DFT results

We ran PBEsol on monoclinic Li<sub>2</sub>CuO<sub>2</sub> (C2/c, #15) (uniaxial [100] strain of -1.5%) and found that its average volume per atom is 10.2 Å^3/atom. When unstrained Li2CuO2 (Immm) is measured, the volume is 9.62 Å³/atom (diffraction).
When monoclinic Cu<sub>2</sub>ScAlO<sub>4</sub> (C2/m, #12) is calculated with r²SCAN (remark: doubtful), the hole eff. mass (directional harmonic avg.) is 5.324 m_e.
We ran vdW-DF-cx on hexagonal Na<sub>3</sub>Sb (P6<sub>3</sub>/mmc, #194) (uniaxial [1-100] strain of +1%) and found that its E(ε) − E(0) is 0.134 meV per atom and its σ (uniaxial, tension positive) is 0.383 GPa.
When HgZn3S2Se2 (P3m1) is calculated with Stillinger-Weber (force field), the average volume per atom is 22.7 Å^3/atom.
We ran RPBE on beta-CuCl (uniaxial [1-100] strain of +0.8%) and found that its average volume per atom is 21.5 Å^3/atom. When unstrained CuCl (P63mc) is measured, the volume is 21.25 Å³/atom (diffraction).
When hexagonal CsAlSiO<sub>4</sub> (P6<sub>3</sub>, #173) is calculated with PBEsol, the electron band mass is 0.42 m_e.
When tetragonal LiCaSb (P4/nmm, #129) (+3% equibiaxial strain in (001), other strain components zero) is calculated with PBEsol (remark: without LO-TO splitting), the top zone-centre optical mode is 355 cm⁻¹.
We ran LAK on MoTi3NbN5 (I4mm) and found that its average volume per atom is 10.2 Å^3/atom.